Calculated properties

Compound, Symmetry, Case, Functional, Remark, Result, observed
MgSr2Sb2, "Cmc21, No. 36", uniaxial strain ε = -2.4% along [001], HSE, -, a-axis lattice constant 4.794 Å; b lattice parameter 17.98 Å; c lattice constant 7.839 Å; calculated density 4.356 g/cm³; mean distance to the closest neighbouring atom 3.050 Å; shortest Sb–X distance (X in the first shell) 2.843 Å, -
AlCuNiTi, "F-43m, No. 216", -, PBEsol+DMFT, -, maximum long-time d-shell magnetic moment in the paramagnetic phase 0.097 μB; highest instantaneous on-site magnetic moment of the d electrons 1.636 μB; quasi-particle mass in units of the bare band mass 1.198, -
AlBN2, "P-4m2, No. 115", P = 7.5 GPa, B3PW91, -, calculated Eg^dir 4.901 eV, -
Al3Ni2V, "P4/mmm, No. 123", -, PET-OMat-S (machine-learned potential), -, formation energy -0.51 eV per atom, -
AlLiS2, "P-4m2, No. 115", -, PET-OMAD-S (machine-learned potential), -, stiffness matrix element C44 19.32 GPa; Voigt-Reuss-Hill Poisson ratio ν_VRH 0.318; longitudinal sound velocity vl (polycrystalline) 6.048 km s⁻¹; transverse acoustic velocity vT in polycrystalline form 3.125 km s⁻¹; Debye temperature from elastic constants 388.4 K, -
SrGeSb2O8, C2/m, -, AM05, -, calculated band gap Eg 1.78 eV, -
Cu2BaGeSe4, "I222, No. 23", (001) plane strained biaxially by +1.5%, DFT-LDA, -, elastic strain energy 2.622 meV per atom; ⟨σ∥⟩ (tension positive) 1.193 GPa, -
Sn2SeTe, "R-3m, No. 166", -, PET-OMAD-S (machine-learned potential), without LO-TO splitting, ω_max(Γ) 143 cm^-1, -
15R-SiC, -, -, revPBE0, -, calculated Eg^dir 5.021 eV, "SiC (3C, F-43m): smallest direct gap = 5.8 eV (X5v-X1c critical point transition, assigned with band calculation, reflectivity)"
Ba2SH2, "P-3m1, No. 164", P = 3 GPa, r2SCAN+D3(BJ), without LO-TO splitting, ω_max(Γ) 826 cm^-1, -
NaCd2GaSeS3, Cm, -, PET-MAD-S 1.6 (machine-learned potential), -, B0 47 GPa, -
Ni4Co4RuCu, "P2/m, No. 10", -, r²SCAN, -, calculated band gap Eg 0.00 eV, -
AlMgZr8, "P4/m, No. 83", -, GGA-PBEsol, -, lowest zone-center optical phonon frequency (negative if imaginary) 87.38 cm^-1, -
CaBaH2O2At2, "Cm, No. 8", -, HSE03, -, calculated band gap Eg 3.40 eV, -
rutile SnO2, -, -, DFT-LDA, -, mean atomic volume 11.7 Å³/atom, volume = 11.91 Å³/atom (diffraction)
ZnMgSr, "P4/nmm, No. 129", -, r²SCAN, -, mean atomic volume 28.1 Å³/atom, -
LaZr2Ir2, I4/mmm, at 1 GPa, HSE, -, lowest zone-center optical phonon frequency (negative if imaginary) 75.81 cm^-1, -
BaMgAl, I4/mmm, "+2% uniaxial strain along [110], other dimensions held", r²SCAN, -, calculated band gap Eg 0.00 eV, -
AuKSe2, "P4/mbm, No. 127", (100) plane strained biaxially by -3%, optB88-vdW, -, calculated band gap Eg 0.61 eV, -
ZnAg2Au, "I4/mmm, No. 139", in the AuCu2Zn lattice, r2SCAN+rVV10+SOC, -, DOS within ~0.2 eV of EF 0.235 states/eV per atom; mean Fermi speed 13.59 10⁵ m/s, -
HgCd6Te7, "R3m, No. 160", -, vdW-DF-cx, -, electron band mass 0.04 m0, -
Hg3MgS2Se2, "Fmm2, No. 42", -, r²SCAN, without LO-TO splitting, ω_max(Γ) 330 cm^-1, -
ThAg2K2S4, "C2/m, No. 12", uniaxial strain ε = +1.6% along [100], GGA-PBEsol, -, calculated band gap Eg 1.43 eV, -
FeC2N2S2, C2/m, -1.5% uniaxial strain along [100], r²SCAN, not the ground state, calculated band gap Eg 0.38 eV, "unstrained FeC2N2S2 (C2/m): band gap = 3.2 eV (powder, diffuse reflectance)"
open-framework Si (Si24), -, -, r²SCAN, -, calculated Eg^dir 0.775 eV, "smallest direct gap = 1.39 eV (powder, optical absorption edge)"
BaHgAsH, P4/nmm, -1.5% biaxial strain in the (001) plane, HSE03, -, calculated band gap Eg 0.00 eV, -
V2NbB6, "P6/mmm, No. 191", -, rev-vdW-DF2, doubtful: it includes the strain energy of another functional's geometry, formation energy -0.73 eV per atom, -
Hg4SSe3, "P-43m, No. 215", -, r²SCAN, without LO-TO splitting, ω_max(Γ) 231 cm^-1, -
Al5P4Sb, "I-4, No. 82", -, HSE, -, calculated density 2.872 g/cm³; mean distance to the closest neighbouring atom 2.400 Å; a-axis lattice constant 8.857 Å; c lattice constant 5.610 Å; mean interatomic distance between aluminum and its 4 nearest neighbouring atoms 2.431 Å, -
InAg2NaCl6, "R3, No. 146", -, WC, -, calculated Eg^dir 1.524 eV, -
Cu3PSe4, "P-43m, No. 215", -, GGA-PBEsol, -, Voigt-Reuss-Hill Poisson ratio ν_VRH 0.356; longitudinal sound velocity vl (polycrystalline) 4.391 km s⁻¹; transverse acoustic velocity vT in polycrystalline form 2.078 km s⁻¹; Debye temperature from elastic constants 255.9 K, -
IrFe4, "I4/m, No. 87", uniaxial strain ε = +2% along [110], GGA-PBEsol, -, magnetization M 2.05 μB/atom, -